- Al5InSb6 (R3): r²SCAN shear modulus (Hill average) 29.96 GPa, Young's modulus (Hill average) 75.75 GPa, elastic constant C11 97.44 GPa, elastic constant C12 36.24 GPa, elastic constant C13 25.20 GPa
- Pd2Cl5F3 (Cm): r²SCAN+SOC energy of formation -0.8 eV per atom
- AgCuAl2O4 (P-6m2), +0.5% biaxial strain in the (0001) plane: r²SCAN lattice constant a 2.877 Å, lattice constant c 11.77 Å, density 5.698 g/cm³, mean distance to the nearest neighbour 1.920 Å, shortest distance from O to its first shell of neighbours 1.864 Å, longest distance from O to its first shell of neighbours 2.111 Å
- PbCa3F8 (Pm-3m): r²SCAN hole mass (harmonic mean over directions) 2.272 m_e, shear modulus (Hill average) 37.47 GPa, Young's modulus (Hill average) 98.27 GPa, highest zone-centre vibration of the computed cell 397.1 cm⁻¹, energy of mixing from CaF2 and PbF2 in the Fm-3m structure 18.47 meV/atom, Poisson's ratio (Hill average) 0.311
- In3Co2Zr3 (P-62m): HSE energy of formation -0.3 eV per atom
- Zn2Be2MgS5 (R3m): PET-OMAD-S (machine-learned potential) (remark: without LO-TO splitting) top optical phonon 606 cm⁻¹
- Ba2CuAg (R3m): PET-OMat-S (machine-learned potential) volume 41 Å³ per atom
- Na3K3Sb2AsH3 (R3): PET-OMAD-S (machine-learned potential) shear modulus (Hill average) 7.31 GPa, Young's modulus (Hill average) 18.83 GPa, highest zone-centre vibration of the computed cell 1891 cm⁻¹, energy of mixing from KNaSbH and KNaAsH in the P3m1 structure 2.888 meV/atom, Poisson's ratio (Hill average) 0.289, longitudinal speed of sound in a polycrystal 3.051 km/s
- Zn2RuY (I4/mmm): rev-vdW-DF2 energy of formation -0.3 eV per atom
- 2H-AlCuO2, +1.6% biaxial strain in the (10-10) plane: optB88-vdW volume 10 Å³ per atom [experimental value: unstrained AlCuO2 (P63/mmc): volume = 9.99 Å³/atom (diffraction)]
- ZnInF3 (Pm-3m): GGA-PBEsol bulk modulus 85 GPa
- HfBa2Se4 (I4/mmm): mBEEF energy of formation -1.9 eV per atom
- NiMn2Cr (P4/mmm), +0.75% uniaxial strain along [100]: PBEsol+DMFT largest lasting moment of a d shell in the paramagnet 3.435 μB, largest instantaneous moment of a d shell 3.621 μB
- ordered ZnSe0.25S0.75 (P-43m): r²SCAN density 4.462 g/cm³, mean distance to the nearest neighbour 2.353 Å, lattice constant a 5.457 Å, mean distance from S to its 4 nearest neighbours 2.343 Å, mean distance from Se to its 4 nearest neighbours 2.425 Å
- H3SBr (R3m), -3% uniaxial strain along [1-100]: r²SCAN+D3(BJ) (remark: doubtful: it relaxed to a cell whose proportions differ from the given one's by over 8%) calculated smallest direct gap 4.864 eV
- Al2Be2Si2P5N (P1), -2.4% uniaxial strain along [100]: r²SCAN longest distance from N to its first shell of neighbours 2.009 Å, mean transverse strain 0.485 %